Calculated properties

## Bi2CuSbO4(TeO3)2 (P-1)
r2SCAN meta-GGA results
B0: 34 GPa

## Ba28In24OSe19 (Cm)
HSE06 hybrid DFT results
calculated band-gap energy: 0.00 eV

## LiMgCdGaO4 (Pc)
r2SCAN meta-GGA results
mean atomic volume: 12.3 A^3/atom

## Na2Sr4(O2)5 (C2/m)
HSE06 hybrid DFT results
calculated band-gap energy: 3.30 eV

## ZnSc(PO4)F2 (Pna2_1)
HSE06 hybrid DFT results
calculated band-gap energy: 6.86 eV

## CsPt5SnTe2 (Cmcm)
r2SCAN meta-GGA results
net spin moment: 0.00 μ_B/atom

## ordered Cd0.75Zn0.25S (P-43m), (331) slab
r2SCAN meta-GGA results
surface formation energy: 0.62 J m-2

## ramsdellite-type TiO2
r2SCAN meta-GGA results
volumetric mass density: 3.90 g/cc
decomposition energy (negative if stable): 57 meV atom⁻¹
cohesion energy: 6.72 eV/atom
experimental value: density = 3.87 g/cm³ (TiO2-R (ramsdellite)); TiO2 (rutile, P42/mnm): cohesive energy = 6.6 eV per atom

## Ta2V3Si (P6_3/mmc), (11-20) slab
PET-MAD, on structures that it relaxed and DFT didn't results
remark: on (11−20), next to V
energy barrier for CH4(ads) dissociation from a machine learning force field (MLFF), with structures optimised by the same model: 0.41 eV
CH4 dissociation TS energy from a machine-learning potential on structures it optimized: -0.03 eV

## HgCrO4 (Cmcm)
r²SCAN+U results
heat of formation: -1.25 eV/atom

## La12Ce4OTe31 (Cm)
r2SCAN meta-GGA results
calculated smallest direct band-gap energy Eg,dir: 0.16 eV

## Hf5Ni21Pt5Te10 (I4)
r2SCAN meta-GGA results
B0: 68 GPa

## Bi2Mg16Cd7Te23 (P1)
HSEsol results
mean atomic volume: 33.8 A^3/atom

## Cr5O12 (R-3)
r²SCAN+U results
net spin moment: 0.00 μ_B/atom

## LiGa2PN4 (I-4), Zn on Ga's site
the study of a defect (r²SCAN, against HSE06's band edges) results
dopant defect formation energy with EF at the centre of the gap: 0.69 eV

## KCuPtS3 (P6_3/mcm)
r2SCAN meta-GGA results
mean atomic volume: 21.1 A^3/atom

## Ni3Al2Si3 (R3m), (10-17) slab, non-spin-polarized
r2SCAN meta-GGA results
surface formation energy: 1.50 J m-2

## CaSnTe2 (R-3m)
G0W0 with spin-orbit coupling results
calculated band-gap energy: 1.49 eV

## LiBeP (P4/nmm)
r²SCAN+rVV10 results
mean atomic volume: 12.9 A^3/atom
experimental value: volume = 13.15 Å³/atom (diffraction)

## TmAu3 (I4/mmm)
DFT-LDA results
shear modulus G: 36 GPa
modulus of elasticity: 99 GPa

## Zr6ZnSb2 (P-62m), (20-21) slab
r2SCAN meta-GGA results
surface formation energy: 1.72 J m-2

## Zr3Co2CuSn3 (Imm2)
r2SCAN meta-GGA results
heat of formation: -0.49 eV/atom

## NaSrSn3GeAs4 (R3m)
r²SCAN+rVV10 results
heat of formation: -0.45 eV/atom

## AgReN2 (P-6m2)
r2SCAN meta-GGA results
volumetric mass density: 11.39 g/cc
decomposition energy (negative if stable): -11 meV atom⁻¹
cohesion energy: 5.00 eV/atom

## Hf3Pt2C2 (R-3m)
r2SCAN meta-GGA results
volumetric mass density: 15.04 g/cc
decomposition energy (negative if stable): 233 meV atom⁻¹
cohesion energy: 7.42 eV/atom
density of states at the Fermi level: 0.45 per eV per atom

## TaCo3 (P63/mmc)
r2SCAN meta-GGA results
shear modulus G: 106 GPa
modulus of elasticity: 272 GPa

## KB4CN3 (P-6m2)
r2SCAN meta-GGA results
heat of formation: -0.99 eV/atom

## Ti2Ta3Ni13Te2 (P-4m2)
r2SCAN meta-GGA results
B0: 65 GPa

## Pt2SnGe2 (P6_3/mmc)
r2SCAN meta-GGA results
net spin moment: 0.00 μ_B/atom

## ordered MgTe0.25Se0.75 (P-43m), lithium dopant on a magnesium site
r²SCAN+rVV10, against HSE06's band edges results
dopant acceptor ionization energy EA − EV: 1.15 eV
distance of the deepest charge transition level from the closer band edge: 1.15 eV

## B5Se2S3 (R-3m), interstitial H
the study of a defect (r²SCAN+rVV10, against HSE06's band edges) results
defect formation enthalpy at mid-gap EF under the growth conditions most favourable to the defect: 2.68 eV

## K2Dy4Cu4S9 (C2/m)
r2SCAN meta-GGA results
heat of formation: -1.66 eV/atom